According to HSE06, Sn4Zn4Te3Se5 (Cmm2) (Cmm2 order with 58% unlike pairs) has a density of states N(E) averaged over approximately E_F ± 0.4 eV of 0.087 states/eV per atom. According to revPBE0, AlTaO4 (P1) has a computed direct band gap of 5.376 eV. At the N12-SX level, GaHg2AgS4 (I-42m) shows a computed direct band gap of 1.156 eV. At the r2SCAN level, ordered Sc4.5Al1.5N (P-3m1) shows a length of lattice vector a of 6.259 Å, a c of 7.684 Å, a ρ of 3.272 g cm⁻³, an avg. NN distance r_NN of 2.392 Å, a shortest Sc–X distance (X in the first shell) of 2.186 Å and a longest Sc bond length in the first coordination shell of 2.204 Å. According to PBEsol+SOC, AlAu6 (R-3) (at a pressure of 5 GPa) has a density of states N(E) averaged over approximately E_F ± 0.2 eV of 0.323 states/eV per atom. At the PBEsol level, NaLu2NbO6 (R3) (R3 order with 12% unlike pairs) shows a V/N of 13 Å3/atom. According to HSE06, NiIr6Ru (P4/mmm) has a computed bandgap energy of 0.0 eV. According to r2SCAN, AlTiO3 (Pnma) ((001)-plane biaxial strain: +4.5%, cell clamped out of plane) has a net spin moment of 0.2 μB per atom. At the r2SCAN level, Al5Ni3PtCo (I4mm) shows a density of states N(E) averaged over approximately E_F ± 0.4 eV of 0.483 states/eV per atom. At the HSE06 level, Ti6IrBi (Pm-3) (at 3 GPa) shows a computed bandgap energy of 0.0 eV. At the r2SCAN level, AuAg4CuSn4 (Pm) (+1% biaxial strain in the (100) plane, other dimensions held) shows a density of states N(E) averaged over approximately E_F ± 0.2 eV of 0.300 states/eV per atom. At the GFN1-xTB (tight binding) level, GaCu8 (I4/mmm) (+2% strain along [001], no Poisson relaxation) shows an E_strained − E_unstrained of 1.343 meV per atom and a tension-positive uniaxial stress of 1.556 GPa. According to MS2, NiAs-type scandium monotelluride (uniaxial strain ε = -0.8% along [11-20]) (remark: doubtful) has a ⟨v_F⟩ of 3.323 10⁵ m/s. According to r²SCAN+D3(BJ), C4H5NO4S (P-1) has a longest H bond length in the first coordination shell of 1.092 Å. According to r2SCAN, Ir3Co2 (Cmmm) has a computed bandgap energy of 0.0 eV. At the r2SCAN level, Zr6TiMn (P-6m2) shows a ρ of 6.212 g cm⁻³, an avg. NN distance r_NN of 3.060 Å, a length of lattice vector a of 6.336 Å, a c of 4.998 Å and a mean bond length between the Mn site and its 12 nearest neighbours of 3.117 Å. According to r2SCAN, iron antimonate (I4_1md) ((001) plane strained biaxially by -2.4%) (remark: doubtful: the result may have an error that comes from the set-up or the analysis) has a max. atomic spin moment m_s of 3.970 μ_B. At the HSEsol level, D019 Co3W (P6_3/mmc) ((0001) plane strained biaxially by -1.2%) shows a net spin moment of 0.6 μB per atom. At the HSE06+D3 level, Al6Se5S (P3m1) (+1.5% biaxial strain in the (0001) plane) shows a computed direct band gap of 2.784 eV, a directionally averaged hole effective mass (harmonic mean) of 0.564 m_0, an E_strained − E_unstrained of 3.957 meV per atom and a ⟨σ_∥⟩ (tension positive) of 1.752 GPa. According to PBEsol0, TiSn3SSe7 (P3m1) (+1.5% biaxial strain in the (0001) plane) has a computed direct band gap of 1.641 eV. According to vdW-DF-C09, Cu7Ir (P4/mmm) (under +1.8% shear between [100] and [001]) has a density of states N(E) averaged over approximately E_F ± 0.2 eV of 0.464 states/eV per atom. At the LDA level, Cu3Ni2Co2 (Imm2) (at a pressure of 16 GPa) shows a net spin moment of 0.5 μB per atom. At the HSE06 level, Ba2SrCaS4 (Imma) shows a ρ of 3.801 g cm⁻³, an avg. NN distance r_NN of 3.020 Å, a length of lattice vector a of 8.685 Å, a lattice constant b of 8.691 Å and a c of 12.28 Å. At the PBEsol level, GdCuAl4Ge2 (R-3m) shows a net spin moment of 0.9 μB per atom. According to HSE03, LiFeI4 (P2/m) (spins alternating (001) planes) (remark: doubtful: a label or description may not fit the structure that was computed) has a net spin moment of 0.0 μB per atom. According to PET-MAD-S 1.6 (machine-learned potential), Ir2MoHg (P4/mmm) has a bulk modulus B_0 of 220 GPa. At the LDA level, Cu3Au-type Cu3Pt ((110)-plane biaxial strain: +2%, cell clamped out of plane) (remark: doubtful) shows a ⟨v_F⟩ of 5.225 10⁵ m/s. According to HSE06, L10 IrNb has a V/N of 16 Å3/atom. When it is measured, the volume is 15.65 Å³/atom (diffraction). According to PET-OMat-S (machine-learned potential), FeB-type HfSi (Pnma) has an arithmetic mean of the Voigt and Reuss shear moduli of 91.76 GPa, a VRH-averaged elastic modulus E of 228.5 GPa, a Hill-averaged Poisson ratio of 0.245, a longitudinal wave speed c_L in a polycrystal of 5.217 km/s, a v_t (polycrystal) of 3.031 km/s and an elastic-constant Debye temperature T_D of 388.1 K. According to PBEsol, WNbHf4N6 (Amm2) (remark: without LO-TO splitting) has a highest optical phonon frequency at Γ of 658 cm^-1. At the HSE06 level, CdMg3CsAs3 (Pmm2) shows a computed bandgap energy of 1.7 eV. At the r2SCAN level, AlGa2N3 (C222_1) shows an enthalpy of formation of -1.0 eV per atom.